Calculated properties

Crystal; Space group; Case; measured; Method; Remark; Result
(110) B2 MgDy surface; -; 5.3 Å film; -; PBEsol; -; "mean NN distance 3.227 Å; slab thickness d between the centres of the outermost atoms 3.268 Å; closest atom–atom distance 3.227 Å"
(001) bronze-phase TiO2 surface; -; 12.7 Å film; TiO2 (rutile, P42/mnm): mean surface energy = 2.2 J/m² (calorimetry); LAK; doubtful: it includes the strain energy of another functional's geometry; surface energy γ 0.65 J/m2
MgIn2Sn; Cmmm; -; -; PBE; doubtful: the cell and its end members may not have kept one structure; energy relative to the composition-weighted average of In3Sn and Mg3Sn in their Cmmm forms -13.22 meV atom⁻¹
In3AlGa2N6; P31m; -; -; GFN1-xTB (tight binding); -; "v_t (polycrystal) 2.572 km/s; θ_D from the mean sound velocity 348.1 K"
BaCaRu2O6; Fm-3m; -; -; MACE-MPA-0 (machine-learned potential); doubtful: the cell and its end members may not have kept one structure; energy relative to the composition-weighted average of BaRuO3 and CaRuO3 in their Pm-3m forms 10.24 meV atom⁻¹
Sr2AlTaO6; C2/m; magnesium substitutional on aluminum, 1 in 4; -; PBEsol; -; substitution energy 3.38 eV
wurtzite BAs; P63mc; phosphorus substitutional on arsenic, 1 in 18; undoped BAs (zincblende, F-43m): band gap = 1.83 eV (single crystal, UV-Vis transmission); HSE06@PBE; -; "theoretical width of the largest electronic gap close to E_F 1.785 eV; theoretical occupied-unoccupied gap 1.785 eV"
BiTeI; P63mc; two-dimensional (2D) nanosheet, 1 layer; -; r2SCAN+D4; doubtful; conduction band minimum below the vacuum level 3.97 eV
RuCoNiCu; I-4m2; -; -; PBEsol; -; "lattice parameter along the a axis 3.560 Å; c 7.134 Å; ρ_calc 10.37 g/cc; mean NN distance 2.517 Å; closest atom–atom distance 2.517 Å"
Cs2AgVO4; Cmc21; -; -; PBE; -; theoretical bandgap energy 2.77 eV
Cd5STe4; R3m; (11-20) surface, 6.9 Å film; -; PBE; -; E_vac − E_VBM 5.39 eV
GaAl2B2N5; Cm; -; -; rSCAN; doubtful: it includes the strain energy of another functional's geometry; heat of formation -1.10 eV/atom
In3Al2GaN6; P31m; -; -; PBE+D3(BJ); -; CBM effective mass 0.13 m₀
Mo6IrPt; Pm-3; -; -; PBEsol; -; density of electronic states g(E) within roughly 0.4 eV on either side of the Fermi level 1.057 states/eV per atom
(101) La2Ni2In surface; P4/mbm; 6.9 Å film; -; PBE; -; density of electronic states g(E) within roughly 0.2 eV on either side of the Fermi level 0.702 states/eV per atom
HfC; -; thin film exposing the (001) face, about 12 Å thick, with Nb for the outermost Hf; -; PBE; -; work function 3.70 eV
orthorhombic InS; -; -; a = 4.451, b = 10.65, c = 3.946 Å (orthorhombic, single crystal, 275 K, single-crystal X-ray diffraction, on the paper's own axes), density = 5.2 g/cm³ (orthorhombic, 298 K); PBEsol; -; "lattice parameter along the a axis 4.361 Å; b lattice parameter 10.66 Å; c 3.942 Å; ρ_calc 5.323 g/cc; mean NN distance 2.513 Å; mean bond length at the S site for 3-fold coordination 2.551 Å"
WMoS2Se2; P-6m2; -; -; SevenNet-0+D3(BJ) (machine-learned potential); -; "shear modulus (VRH average) 22.36 GPa; modulus of elasticity (Hill average) 59.56 GPa; second-order elastic constant C11 164.2 GPa; second-order elastic constant C12 91.42 GPa; second-order elastic constant C13 20.49 GPa; second-order elastic constant C33 54.10 GPa"
PbSn4SeTe4; I4mm; (110) surface, 6.4 Å film; -; PBE; -; "mean NN distance 2.925 Å; slab thickness d between the centres of the outermost atoms 3.362 Å; closest atom–atom distance 2.711 Å"
(10-10) K2GeF6 surface; P-3m1; 14.6 Å film; -; RPBE; doubtful: it includes the strain energy of another functional's geometry; surface energy γ 0.19 J/m2
CoFe; -; thin film exposing the (110) face, about 10 Å thick, with Pt for the outermost Fe; -; PBEsol; -; "density of electronic states g(E) within roughly 0.2 eV on either side of the Fermi level 0.914 states/eV per atom; spin polarisation in the vicinity of the Fermi level -55.07 %; max. atomic spin moment m_s 2.749 μ_B"
(11-20) L11 NiCu surface; -; 7.5 Å film; -; PBE; -; magnetic moment per atom 0.20 μB per atom
Pd2Au; Immm; neutral Au vacancy, 27-atom cell, Au-rich; -; PBEsol; -; formation energy 1.70 eV
ZrTi2N3; Immm; (010) surface, 8.8 Å film; -; PBE; -; work function 2.60 eV
Zr4PtZn; C2/m; -; -; PBEsol; -; closest atom–atom distance 2.856 Å
IrAgSi2; Pmn21; -; -; PW91; -; density of electronic states g(E) within roughly 0.4 eV on either side of the Fermi level 0.346 states/eV per atom
ε-HfH2; -; -; -; PBEsol; -; density of electronic states g(E) within roughly 0.4 eV on either side of the Fermi level 0.190 states/eV per atom
(11-20) MgCdTe2 surface; R3m; 9.3 Å film; -; HSE06; -; conduction band minimum below the vacuum level 3.47 eV
(100) FePdAs2Se2 surface; P21; 5.8 Å film; -; PBEsol; doubtful; "mean NN distance 2.300 Å; slab thickness d between the centres of the outermost atoms 4.138 Å; closest atom–atom distance 2.246 Å"
NaAu2; I41/amd; neutral gold-on-sodium antisite defect, under -0.5% of biaxial strain in the (001) plane, 24-atom cell, Na-rich; -; r2SCAN; -; formation energy 1.84 eV
BiSb3Se2Te4; Pm; sheet, 2 layers; -; PBE+D3(BJ); doubtful; E_vac − E_VBM 4.55 eV
Si4GeC3; P-43m; -; -; PBEsol; -; energy relative to the composition-weighted average of SiC and SiGe in their F-43m forms 388.9 meV atom⁻¹